Computed values

formula & space group & system & functional & remark & result & lab value \\
\hline
Ba4SnP & P4/mmm & (101) surface, 9.1 Å film & GGA-PBEsol & - & DOS within ~0.2 eV of E$_{F}$ 0.658 states/eV per atom & - \\
LuCl$_{2}$Br & C2/m & - & rev-vdW-DF2 & - & average volume per atom 29.8 Å3/atom & - \\
Y$_{5}$SnTe$_{4}$ & I4/m & neutral Sn$_\text{i}$ defect, vs. pure elements, 30 atoms/cell & GGA-PBEsol & - & formation energy E$_{f}$ 3.47 eV & - \\
W$_{3}$Si$_{5}$C$_{8}$ & Pm & Sn$_\text{C}$ defect (site 6 of 8), 1/16 substitution & r2SCAN meta-GGA & doubtful: the cells may differ in a second way, such as a distortion that only some of them made, so their differences needn't come from the stated change & energy of substitution 3.69 eV & - \\
LaZnSi & I-4m2 & (100) slab, 4.2 Å slab & GGA-PBEsol & - & ionization potential 2.95 eV & - \\
ordered W$_{0.5}$Mo$_{0.5}$Pd$_{2}$ & P4/mmm & - & GGA-PBEsol & - & incompressibility 238 GPa & - \\
HfPtSi & Pnma & - & PET-OMAD-S (machine-learned potential) & - & average volume per atom 15.8 Å3/atom & volume 15.91 Å³/atom (diffraction) \\
La$_{3}$RhAl$_{3}$Sn$_{2}$ & P-62m & (10-10) slab, 12.9 Å slab & r2SCAN+SOC & - & work function 2.98 eV & - \\
Ca$_{2}$LaCu$_{4}$Ga$_{2}$ & C2/m & neutral Va$_\text{Ca}$ defect, 27 atoms/cell & r2SCAN meta-GGA & - & DOS within ~0.4 eV of E$_{F}$ 0.537 states/eV per atom & - \\
Ba$_{3}$Cr$_{2}$S$_{6}$ & R-3c & Sr$_\text{Ba}$ defect, 1/12 substitution & r2SCAN+rVV10 & not the ground state; doubtful: it includes the strain energy of another functional's geometry & energy of substitution 0.23 eV & - \\
Ba$_{2}$IrPt$_{3}$Ge$_{4}$ & P-4m2 & neutral Pt$_\text{i}$ defect, vs. pure elements, 30 atoms/cell & r2SCAN meta-GGA & - & formation energy E$_{f}$ 1.07 eV & - \\
Ti$_{3}$Zn$_{2}$O & P4$_{1}$32 & - & r2SCAN meta-GGA & - & unit-cell parameter a 6.800 angstrom; ρ 6.134 g/cm³; mean nearest-neighbour distance 2.248 angstrom; minimum interatomic distance 2.117 angstrom & - \\
Cu$_{7}$IrAl$_{8}$O$_{16}$ & C2/m & middle one of the dopant pairs & Hartree-Fock & doubtful: it includes the strain energy of another functional's geometry & pair association energy (negative favors association) -0.640 eV & - \\
Sr$_{2}$RhPt$_{3}$Si$_{4}$ & P-4m2 & neutral Va$_\text{Pt}$ defect (4-fold site), vs. pure elements, 30 atoms/cell & HSE06 hybrid DFT & doubtful: it includes the strain energy of another functional's geometry & formation energy E$_{f}$ 3.06 eV & - \\
MoFe2Co2 & P-1 & - & r2SCAN+rVV10 & - & calculated VBM–CBM gap 0.00 eV & - \\
Hf$_{2}$VSe$_{6}$ & R-3 & - & HSE12s & - & highest spin moment of any atom 1.862 μ_B & - \\